We ran PBEsol on trigonal HgGeS (P3m1) (remark: doubtful: it includes the strain energy of another functional's geometry) and found that its energy of formation is -0.1 eV/atom.

We ran HSE06 on trigonal SiC (P3m1) (-1% uniaxial deformation along [1-100]) and found that its mean transverse strain is 0.148 %.

When monoclinic InAl₅P₂Sb₄ (Cm) is calculated with r2SCAN-L, the calculated band gap is 0.6 eV.

When rhombohedral GeSi₇C₂ (R3m) (biaxially strained by -1.5% in the (11-20) plane) is calculated with r2SCAN, the volume is 16 Å³/atom.

When tetragonal ZnHfN₂ (I4₁/amd) is calculated with HSE06+BSE, the reflectance at 589 nm is 26.28 % and the refractive index at 589 nm is 3.103.

We ran HSE06 on monoclinic SrCuCrS₃ (P2₁/m) (↑↑ spin arrangement) and found that its net moment is 0.5 μB/atom.

We ran r2SCAN on trigonal TiTaSTe₃ (P3m1) (at the lattice parameters of ZrTaSTe₃) and found that its calculated band gap is 0.0 eV.

We ran LDA on cubic CsCdCl₃ (Pm-3m) and found that its longitudinal speed of sound in a polycrystal is 3.950 km/s, its transverse speed of sound in a polycrystal is 2.090 km/s and its elastic Debye temperature is 231.5 K.

When orthorhombic KCNS is calculated with LDA (remark: doubtful), the hole mass (harmonic mean over directions) is 1.242 m_e.

When MnPt3 (P4/mmm) is calculated with PBEsol, the volume is 14 Å³/atom. Experiment gives MnPt3 (Pm-3m) a volume of 14.83 Å³/atom (diffraction).

We ran LDA+U on monoclinic Mg₂SO₄ (P2/c) (remark: doubtful) and found that its mean electron mass is 0.49 m_e.

We ran rVV10 on monoclinic C₂Br₆Zn (P2₁/c) (pressurized to 2 GPa) and found that its volume is 25 Å³/atom.

We ran HSE06 on orthorhombic Sr₂Ni₄Mg₃Zn₃ (Cmmm) and found that its density of states within about 0.4 eV of the Fermi level is 0.372 states/eV per atom.

When wurtzite ZnO (P6₃mc) (under +1.5% shear between [11-20] and [1-100]) is calculated with LDA, the calculated band gap is 0.8 eV. When unstrained ZnO (hexagonal, P63mc) is measured, the band gap is 3.3 eV.

When orthorhombic SrAuGe₂ (Cmcm) is calculated with PET-MAD-S 1.6 (machine-learned potential) (remark: without LO-TO splitting), the top optical phonon is 230 cm-1.

We ran r2SCAN on tetragonal Mg₂Hg₂ZnTe₅ (I-4m2) and found that its volume is 33 Å³/atom.